AM05 gives NbS2 [P42/mnm] a calculated band gap of 0.00 eV. Experiment gives NbS2 (P63/mmc) a band gap of 0 eV (a metal, no gap). WC predicts that an ordered W0.5Mo0.5(110) slab [P4/mmm, No. 123] (4.5 Å film) has a calculated band gap of 0.00 eV. HSE06@PBE gives cubic BP a calculated band gap of 1.96 eV. Experimentally, it has a band gap of 2.1 eV (indirect). HSE06@PBE predicts that an ordered Si0.5Sn0.5(11-20) slab [P3m1, No. 156] (4.2 Å film, hydrogen-capped) has a calculated band gap of 2.61 eV. DFT (PBE) predicts that the (101) surface of CuO [P42/mmc] (10.0 Å film) has a calculated band gap of 0.00 eV. HSE06@PBE gives an AgYSe2(11-20) slab [P3m1, No. 156] (4.1 Å film) a calculated band gap of 2.85 eV. WC predicts that a NiNbSi(110) slab [F-43m, No. 216] (10.0 Å film) has a calculated band gap of 0.00 eV. DFT (PBE) gives an AgP2(001) slab [P21/c, No. 14] (10.9 Å film) (remark: doubtful: the gap is so narrow that the bands may be crossed or inverted) a calculated band gap of 0.11 eV.